An atomically thin sheet of WVSSe3 was studied in PBEsol, where its E_form equals -0.69 eV/atom. SnZr3Ge4 (No. 215) was studied in MACE-MPA-0 (machine-learned potential), where its G_Hill equals 3.82 GPa, its Hill Young's modulus EH equals 11.19 GPa, its C11 equals 58.53 GPa, its C12 equals 51.28 GPa, its C44 equals 3.95 GPa and its polycrystalline Poisson's ratio ν (Hill average) equals 0.465. SnGe2SeTe2 (No. 44) was studied in PBE, where its calculated bandgap energy equals 0.00 eV. AuBi3 (P4/mmm) (at 1 GPa) was studied in r2SCAN+D3(BJ), where its calculated bandgap energy equals 0.00 eV. Within MACE-MPA-0 (machine-learned potential), MoP (Fm-3m) is found to have a volume of 14.8 Å³/atom. As measured, MoP (P-6m2) has a volume of 14.35 Å³/atom (diffraction). Within r²SCAN, Rb3NiCrO4 (No. 63) is found to have a highest spin moment of any atom of 2.900 Bohr magnetons. Within PBEsol, TaTiN (No. 129) is found to have a density of electronic states g(E) within roughly 0.2 eV on either side of the Fermi level of 0.983 states/eV per atom. FeCoCuPb (F-43m) was studied in PBEsol, where its E_form equals 0.40 eV/atom. Within HSE06, an atomically thin sheet of Sc2In2SeS3Te2 is found to have a calculated bandgap energy of 0.87 eV. B1 scandium mononitride was studied in r²SCAN, where its cell parameter a equals 4.510 Å, its theoretical density equals 4.270 g/cm^3 and its average nearest-neighbour interatomic distance equals 2.255 Å. Measurements on it find a = 4.509 Å (diffraction) and a density of 4.34 g/cm³ (NaCl type, 298 K). NiCuAl2 (No. 187) was studied in PBE, where its out-of-plane (c-axis) ρλ product equals 9.972 10⁻¹⁶ Ω m². TlRbH2 (No. 123) was studied in PBEsol (remark: doubtful), where its C44 equals 5.19 GPa, its polycrystalline Poisson's ratio ν (Hill average) equals 0.258, its longitudinal acoustic velocity (polycrystalline average) equals 2.419 km s⁻¹, its aggregate shear-wave velocity VS equals 1.382 km s⁻¹ and its θD from the mean sound velocity equals 170.0 K. Within MACE-MPA-0 (machine-learned potential), Sn2PbSi5 (No. 35) is found to have an E_form of 0.21 eV/atom. Within PW91, Ga2AlAs3 (No. 8) (uniaxially strained by -1.5% along [100]) is found to have a calculated direct band gap of 0.537 eV. Within PBEsol, Co3Pt3Al2 (No. 69) is found to have a density of electronic states g(E) within roughly 0.2 eV on either side of the Fermi level of 1.091 states/eV per atom, a spin polarization near EF of -73.22 % and a highest spin moment of any atom of 1.563 Bohr magnetons. Within PBE, MnP-type palladium monosilicide (No. 62) is found to have a volume of 15.0 Å³/atom. Measurements on it find a volume of 14.65 Å³/atom (diffraction). Within HSE06, lithium zirconium nitride (Li2ZrN2) (No. 164) is found to have a calculated direct band gap of 3.511 eV. hafnium titanate (HfTiO4) (No. 7) was studied in PBEsol (remark: doubtful: it includes the strain energy of another functional's geometry), where its E_form equals -3.38 eV/atom. Measurements on HfTiO4 (orthorhombic alpha-PbO2 type, disordered, Pbcn) find a formation enthalpy of -2034 kJ/mol (powder, 298 K, oxide-melt solution calorimetry with tabulated oxide enthalpies). Within LDA, orthorhombic indium vanadate is found to have a volume of 13.1 Å³/atom. Experiment gives InVO4 (Cmcm) a volume of 13.53 Å³/atom (diffraction). TiFe (Pm-3m) was studied in PBEsol, where its volume equals 12.4 Å³/atom. Measurements on it find a volume of 13.18 Å³/atom (diffraction). Within AM05, BaCd2S3 (Cmmm) (remark: without LO-TO splitting) is found to have an ω_max(Γ) of 291 cm^-1. Within LDA, CuNi7C2 (No. 123) is found to have a theoretical density of 8.444 g/cm^3, an average nearest-neighbour interatomic distance of 1.973 Å, a cell parameter a of 5.133 Å, a lattice constant c of 3.720 Å and a mean first-shell distance at the Ni site of 2.363 Å. AlB4N4P (No. 8) (pressure: 2.5 GPa) was studied in rev-vdW-DF2, where its cell parameter a equals 15.91 Å, its b lattice parameter equals 2.718 Å, its lattice constant c equals 4.849 Å, its theoretical density equals 2.493 g/cm^3, its average nearest-neighbour interatomic distance equals 1.504 Å and its shortest bond length from N to its first coordination sphere equals 1.409 Å. Within PET-OMAD-S (machine-learned potential), CdHgTe2 (No. 115) is found to have an E_form of -0.25 eV/atom.